First-principles data

PBE+D3(BJ) gives AlB5N5P [Amm2] a mean electron effective mass of 0.47 electron masses.
RPBE gives MgCo₂O₃ [P3m1] (at 16 GPa) (remark: doubtful) a density of states within about 0.2 eV of the Fermi level of 0.662 states/eV per atom and a spin polarisation near the Fermi level of -7.16 %.
PBE predicts that VNbCN [P3m1] has a formation energy of -0.64 eV per atom.
PET-OMAD-S (machine-learned potential) gives C15 yttrium dialuminide (+1.5% biaxial strain in the (001) plane, other dimensions held) an energy relative to the unstrained cell of 5.049 meV/atom and a mean in-plane stress, positive in tension of 2.659 GPa.
HSE06@PBE predicts that NaZnHCl2 [Pmmm] (at 5 GPa) has a computed band gap of 3.52 eV.
PBEsol predicts that ordered Sn₀.₁₂₅Ge₀.₈₇₅ [R3m] (+3% biaxial strain in the (0001) plane) has a computed band gap of 0.00 eV. As measured, Sn0.125Ge0.875 (alloy, Fd-3m) has a band gap of 0.46 eV (film, 295 K, photoluminescence peak).
PET-MAD-S 1.6 (machine-learned potential) predicts that AgCu2Al [Imm2] has a shear modulus (Hill average) of 44.32 GPa, a Young's modulus (Hill average) of 118.4 GPa, a Poisson's ratio (Hill average) of 0.335, a longitudinal speed of sound in a polycrystal of 4.727 km/s, a transverse speed of sound in a polycrystal of 2.353 km/s and an elastic Debye temperature of 329.4 K.
GFN1-xTB (tight binding) predicts that WSSe [P3̄m1] (P-3m1 order with 15% unlike pairs) (remark: doubtful: it relaxed to a cell whose proportions differ from the given one's by over 8%) has a volume of 17.9 Å³ per atom.
optB86b-vdW predicts that RuCoPdSi₆ [P3m1] has a density of states within about 0.2 eV of the Fermi level of 0.333 states/eV per atom.
PBE gives lithium metathioborate [R3m] (on the lattice of LiBSe2) a computed smallest direct gap of 0.672 eV.
PET-OMat-S (machine-learned potential) gives NbSiBi [P4/nmm] a formation energy of -0.18 eV per atom.
RPBE predicts that ordered Co₂Ge₀.₅Si₀.₅ [P6̄m2] (remark: doubtful: it includes the strain energy of another functional's geometry) has a formation energy of -0.18 eV per atom.
r2SCAN gives ordered Cd₀.₅Hg₀.₅S₀.₅Te₀.₅ [P4/mmm] a density of states within about 0.2 eV of the Fermi level of 0.210 states/eV per atom and a mean Fermi velocity of 8.227 10⁵ m/s.
optB88-vdW predicts that SnSeTe [P3m1] has an elastic constant C13 of 40.88 GPa, an elastic constant C33 of 56.56 GPa, an elastic constant C44 of 4.65 GPa and a Poisson's ratio (Hill average) of 0.408.
r2SCAN gives Cd₂Be₂ZnTe₅ [R3m] a density of 5.473 g/cm³, a mean distance to the nearest neighbour of 2.569 Å, a lattice constant a of 4.304 Å, a lattice constant c of 53.69 Å and a mean distance from the Be site to its 4 nearest neighbours of 2.549 Å.
GFN1-xTB (tight binding) gives Co₃Ni₂Si₁₀ [C2/m] (-2.4% biaxial strain in the (001) plane) a volume of 14.0 Å³ per atom.
PBE gives Pb2ZrTiO6 [P4mm] (-1% uniaxial strain along [100]) a lattice constant c of 9.094 Å, a density of 7.500 g/cm³, a mean distance to the nearest neighbour of 2.063 Å, a shortest distance from Zr to its first shell of neighbours of 1.943 Å, a longest distance from Zr to its first shell of neighbours of 2.081 Å and a mean transverse strain of 0.891 %.
MACE-MPA-0+D3(BJ) (machine-learned potential) predicts that MnGa2O4 [Fd-3m] (remark: without LO-TO splitting) has a highest zone-center phonon frequency of 667 cm⁻¹.
PBE+D3(BJ) predicts that GaSBr [Pmmn] (-3.6% uniaxial strain along [010], other dimensions held) has an energy relative to the unstrained cell of 8.170 meV/atom and a uniaxial stress, positive in tension of -3.127 GPa.
PBEsol gives zinc silicon nitride [P3m1] a mean electron effective mass of 0.23 electron masses.
LDA predicts that ordered ZnSe₀.₇₅S₀.₂₅ [Pm3̄m] has a density of states within about 0.2 eV of the Fermi level of 0.287 states/eV per atom.
PET-MAD-S 1.6+D3(BJ) (machine-learned potential) predicts that indium monosulfide [C2/m] has a bulk modulus of 36 GPa.
PBEsol predicts that ordered Ta₀.₅Nb₀.₅C [P6̄] has a density of states within about 0.4 eV of the Fermi level of 0.519 states/eV per atom.
PBEsol gives LiI [Fm-3m] (at 1 GPa) a static dielectric constant of 12.0. Experimentally, LiI (Fm-3m) at ambient pressure has a static permittivity of 16.904 (300 K).